Simulation summary

- Pb6S5Se in C2/m, -1.5% (010) biaxial strain: GGA-PBE computed E_gap 0.3 eV
- NiB in Cmcm, +0.75% uniaxial strain along [001]: GGA-PBEsol wavenumber of the lowest-lying optical phonon at the Brillouin zone centre (negative if imaginary) 204.7 1/cm
- Zr2Se3S, sheet, +3% biaxial strain in its plane: GGA-PBE (remark: doubtful) EA 5.1 eV
- Se2SnZn, sheet: r²SCAN (remark: doubtful) EA 3.9 eV
- InLa2O6Sc in P21/c, +2.4% biaxial (001) strain at constant perpendicular cell length: GGA-PBEsol hole effective mass m_h* harmonically averaged over directions 1.250 m_e, ⟨σ_∥⟩ (tension positive) 8.169 GPa
- MoTe4W in P-6m2, at 6 gigapascals: LDA hole effective mass m_h* harmonically averaged over directions 1.175 m_e
- tetragonal rutile tin(IV) oxide, at 8 gigapascals: GGA-PBEsol wavenumber of the lowest-lying optical phonon at the Brillouin zone centre (negative if imaginary) 58.77 1/cm
- FeNi2Pt in Pmmm: PET-OMat-S (machine-learned potential) K_0 188 GPa
- Ga2N3Y in P-3m1: PET-OMAD-S (machine-learned potential) arithmetic mean of the Voigt and Reuss shear moduli 76.85 GPa, E_Hill 202.3 GPa, C11 327.0 GPa, C12 139.8 GPa, C13 88.77 GPa, C33 360.6 GPa
- Al6Mg4O12S in I-43m: SevenNet-l3i5+D3(BJ) (machine-learned potential) K_0 98 GPa
- Fe3Al in Fm-3m, at 10 GPa: WC mean atomic volume 11 A^3/atom
- AgCuGaInO4 in P3m1: SevenNet-0 (machine-learned potential) C44 13.29 GPa
- Pb2HfTiO6 in P4mm: SevenNet-0 (machine-learned potential) (remark: without LO-TO splitting) maximum zone-center phonon frequency (no LO-TO splitting) 737 1/cm
- lead zirconium oxide (PbZrO3) in Amm2, at 6 gigapascals: GGA-PBEsol computed E_g^dir 2.791 eV
- SiO2 in Imma, -0.8% biaxial strain in the (100) plane: GGA-PBE CBM effective mass 0.62 m_e; vs experimental value: SiO2 (amorphous): electron mass 0.5 m_e (film, tunnelling effective mass, thermally grown thin oxide, Fowler-Nordheim tunnelling)
- Mg2Zn4SSe5 in P3m1, -0.8% biaxial strain in the (0001) plane: GGA-PBE strain energy 1.016 meV atom⁻¹, ⟨σ_∥⟩ (tension positive) -0.853 GPa
- Si2TiV in Cmmm, ε_[001] = +1.5%, uniaxial: GGA-PBEsol average DOS within approximately ±0.2 eV of the Fermi level 0.648 states/eV per atom, strain energy 1.500 meV atom⁻¹, uniaxial stress (+ tensile, − compressive) 2.144 GPa
- MgTmMnSn2 in P4/nmm: GGA-PBE mean atomic volume 24 A^3/atom
- La-438 (La4Ni3O8) in I4/mmm, +2% (001) biaxial strain: GGA-PBE computed E_gap 0.0 eV
- zinc blende gallium monophosphide in F-43m: GFN1-xTB (tight binding) mean atomic volume 23 A^3/atom; vs experimental value: volume 20.24 Å³/atom (diffraction)
- zinc-blende GaSb in F-43m, +3% uniaxial strain along [111], other dimensions held: PBE0 computed E_gap 0.0 eV; vs experimental value: unstrained GaSb (zinc blende, F-43m): band gap 0.81 eV (0 K, low-temperature photoluminescence)
- platinum disulphide (PtS2), sheet: r²SCAN CBM effective mass 0.40 m_e
- Ge3Ni2Pt4 in Amm2: LDA (remark: doubtful) average DOS within approximately ±0.2 eV of the Fermi level 0.312 states/eV per atom
- half-Heusler BiLuNi, -0.5% (001) biaxial strain: GGA-PBEsol strain energy 0.875 meV atom⁻¹, ⟨σ_∥⟩ (tension positive) -1.086 GPa
- yttrium orthotantalate (YTaO4) in I-4m2: PBE0@PBE computed E_gap 5.1 eV; vs experimental value: YTaO4 (phase not stated): optical gap 5.1 eV (absorbance spectrum)
- MgMnTe2 in Cm: AM05 (remark: doubtful: it includes the strain energy of another functional's geometry) E_form -0.3 eV/atom
- C2GeTi3 MAX phase: GGA-PBEsol E_form -0.9 eV/atom
- Ge2Pd6Si in P-6: LDA (remark: doubtful: it includes the strain energy of another functional's geometry) E_rel (reference: P-62m ordering, 50% unlike pairs) 25.62 meV atom⁻¹
- α-anhydrous magnesium chloride in R-3m: PBE+D3(BJ) (remark: without LO-TO splitting) maximum zone-center phonon frequency (no LO-TO splitting) 345 1/cm
- Hf3Se5Te3Zr in Pm, -1.5% (001) biaxial strain: PBE+D3(BJ) mean atomic volume 25 A^3/atom
- rutile TiO2 in P42/mnm, +5.4% shear strain between [110] and [001]: WC computed E_g^dir 1.804 eV; vs experimental value: unstrained TiO2 (rutile, P42/mnm): smallest direct gap 3.2 eV
- RbAgF3 in I4/mcm: GGA-PBE average DOS within approximately ±0.2 eV of the Fermi level 0.229 states/eV per atom